{"formula": "hexagonal close-packed lithium", "case": "ε_[0001] = -1.5%, uniaxial", "xc": "DFT (PBEsol)", "cell volume per atom [Å³ per atom]": 20.0, "experiment": "unstrained Li (P63/mmc): volume 21.34 Å³/atom (78 K, diffraction)"}
{"formula": "rock-salt BaO", "sg": "Fm-3m", "xc": "DFT (r2SCAN)", "cell volume per atom [Å³ per atom]": 21.3}